{"formula": "Ru4SiGe", "sg": "Pmc21", "case": "1 + 1 superlattice", "xc": "MACE-MPA-0 (machine-learned potential)", "average volume per atom [Å^3/atom]": 13.6}
{"formula": "tetragonal Li2RbSe2Tl", "sg": "P4mm", "xc": "DFT-HSE06", "theoretical electronic band gap [eV]": 2.16}
{"formula": "trigonal Cu2KNaSe2", "sg": "P-3m1", "xc": "optB88-vdW", "c44 [GPa]": 17.46, "ω_max(Γ) of the simulation cell [cm⁻¹]": 208.5, "Poisson's ratio (Hill)": 0.261, "vL (polycrystal) [km/s]": 4.076, "aggregate shear-wave velocity VS [km/s]": 2.319, "Debye temperature from elastic wave velocities [K]": 273.5}
{"formula": "orthorhombic GeNi", "sg": "Pnma", "xc": "DFT-PBEsol", "enthalpy of formation [eV per atom]": -0.38}
{"formula": "TaNbN2", "sg": "Pmm2", "case": "1 + 1 superlattice", "xc": "SevenNet-0 (machine-learned potential)", "average volume per atom [Å^3/atom]": 11.7}
{"formula": "tetragonal Cd2Ni2Pt2TiZr", "sg": "P-4m2", "case": "1/1 superlattice", "xc": "DFT-PBEsol", "enthalpy of formation [eV per atom]": -0.46}
{"formula": "tetragonal LiMg2Y", "sg": "P4/mmm", "case": "4/4 superlattice", "xc": "MACE-MPA-0 (machine-learned potential)", "average volume per atom [Å^3/atom]": 24.3}
{"formula": "tetragonal FeMnZn2Zr4", "sg": "P4/mmm", "case": "1/1 superlattice", "xc": "LAK", "theoretical electronic band gap [eV]": 0.00}
{"formula": "orthorhombic Co8NiPd", "sg": "Pmmm", "case": "1/1 superlattice", "xc": "EAM (force field)", "modulus of rigidity (Hill average) [GPa]": 59.43, "isotropic Young's modulus in the Voigt–Reuss–Hill (VRH) scheme [GPa]": 160.2, "Poisson's ratio (Hill)": 0.348, "vL (polycrystal) [km/s]": 5.281, "aggregate shear-wave velocity VS [km/s]": 2.552, "Debye temperature from elastic wave velocities [K]": 377.4}
{"formula": "orthorhombic BiSc3Se2", "sg": "Immm", "xc": "DFT-r2SCAN", "average volume per atom [Å^3/atom]": 22.7}
{"formula": "CrB-type BNi", "xc": "DFT-PBEsol", "density of states within about 0.4 eV of the Fermi energy [states/eV per atom]": 0.311, "modulus of rigidity (Hill average) [GPa]": 119.1, "isotropic Young's modulus in the Voigt–Reuss–Hill (VRH) scheme [GPa]": 313.5, "Poisson's ratio (Hill)": 0.316, "vL (polycrystal) [km/s]": 7.758, "aggregate shear-wave velocity VS [km/s]": 4.023}
{"formula": "tetragonal BaGe2NiRu", "sg": "I-4m2", "xc": "SevenNet-0 (machine-learned potential)", "remark": "doubtful: it relaxed to a cell whose proportions differ from the given one's by over 8%", "enthalpy of formation [eV per atom]": -0.54}
{"formula": "tetragonal Co2Fe4GeSi", "sg": "P-4m2", "case": "1/1 superlattice", "xc": "LAK", "remark": "doubtful: it includes the strain energy of another functional's geometry", "enthalpy of formation [eV per atom]": -0.05}
{"formula": "rhombohedral CdSe6Zn5", "sg": "R3", "xc": "DFT-PBEsol", "enthalpy of formation [eV per atom]": -0.64}
{"formula": "tetragonal AlCo2FeGaHfIr2", "sg": "P-4m2", "case": "1/1 superlattice", "xc": "BLYP", "density of states within about 0.4 eV of the Fermi energy [states/eV per atom]": 0.685, "spin polarization P close to the Fermi level [%]": -38.19, "maximum site-projected spin moment [μ_B]": 2.877}
{"formula": "monoclinic GeMn4Sc4Si3", "sg": "Pm", "xc": "DFT-PBEsol", "net magnetization [Bohr magnetons per atom]": 0.45}
{"formula": "hcp Y", "sg": "P63/mmc", "xc": "DFT-HSE06", "density of states within about 0.4 eV of the Fermi energy [states/eV per atom]": 1.425}
{"formula": "rock-salt PbSe", "xc": "SevenNet-0 (machine-learned potential)", "vL (polycrystal) [km/s]": 2.896, "aggregate shear-wave velocity VS [km/s]": 1.537, "Debye temperature from elastic wave velocities [K]": 164.3, "measured": "longitudinal speed of sound 3200 m/s (300 K, ultrasonic pulse-echo), transverse speed of sound 1750 m/s (300 K, ultrasonic pulse-echo), Debye temperature 153 K (rock salt, ceramic, calorimetric, low-temperature heat capacity)"}
{"formula": "orthorhombic Ta4VW", "sg": "Pmmm", "case": "2/2 superlattice", "xc": "DFT-HSE06", "enthalpy of formation [eV per atom]": -0.03}
{"formula": "Na2SrCaSb2", "sg": "P-4m2", "case": "3 + 3 superlattice", "xc": "DFT-HSE06", "direction-averaged hole mass mh (harmonic mean) [mₑ]": 2.695}
{"formula": "Pb4Cd2Se3S3", "sg": "Pmmm", "case": "1 + 1 superlattice", "xc": "DFT-HSE06", "ρ_calc [g/cc]": 7.402, "mean distance to the closest neighbouring atom [Å]": 2.861, "a-axis lattice constant [Å]": 4.141, "unit-cell edge length b [Å]": 5.996, "cell parameter along the c axis [Å]": 12.53, "average bond length from S to its 6 closest atoms [Å]": 2.964}
{"formula": "tetragonal SSeZn2", "sg": "P4/mmm", "case": "3/3 superlattice", "xc": "DFT-HSE06", "theoretical electronic band gap [eV]": 0.00}
{"formula": "LiBaCaCuO4", "sg": "Pmm2", "case": "2 + 2 superlattice", "xc": "DFT-r2SCAN", "enthalpy of formation [eV per atom]": -2.11}
{"formula": "VSi2", "sg": "I4/mmm", "xc": "rMS-RPBEl", "average volume per atom [Å^3/atom]": 12.7, "measured": "VSi2 (P6422): volume 12.82 Å³/atom (diffraction)"}